Computed values

| Compound | Symmetry | observed | Method | Aggregate shear modulus [GPa] | Isotropic modulus of elasticity E [GPa] | Poisson's ratio (polycrystalline average) | c<sub>11</sub> [GPa] | c<sub>12</sub> [GPa] | c<sub>13</sub> [GPa] |
|---|---|---|---|---|---|---|---|---|---|
| B2 CoAl | Pm-3m | Young's modulus = 300 GPa | MS2 | 135 | 318 | 0.179 | 308 | 93.4 | 93.4 |
| BeTe | F-43m | BeTe (F-43m): C11 = 89 GPa (film, Raman frequencies of folded acoustic phonons) | revPBE+D3 | 43.5 | 106 | 0.221 | 104 | 43.2 | 43.2 |
| C15 V<sub>2</sub>Ta | Fd-3m | shear modulus = 47.8 GPa (10 K, resonant ultrasound spectroscopy), Poisson's ratio = 0.375 (300 K, resonant ultrasound spectroscopy); V2Ta (alloy, Im-3m): Young's modulus = 143.8 GPa (295 K, resonant ultrasound spectroscopy) | LDA | 36.5 | 104 | 0.423 | 284 | 193 | 193 |
| chalcopyrite GaCuSe<sub>2</sub> | I-42d | - | HSE06+D3 | 31.7 | 83.3 | 0.314 | 100 | 60.9 | 62.4 |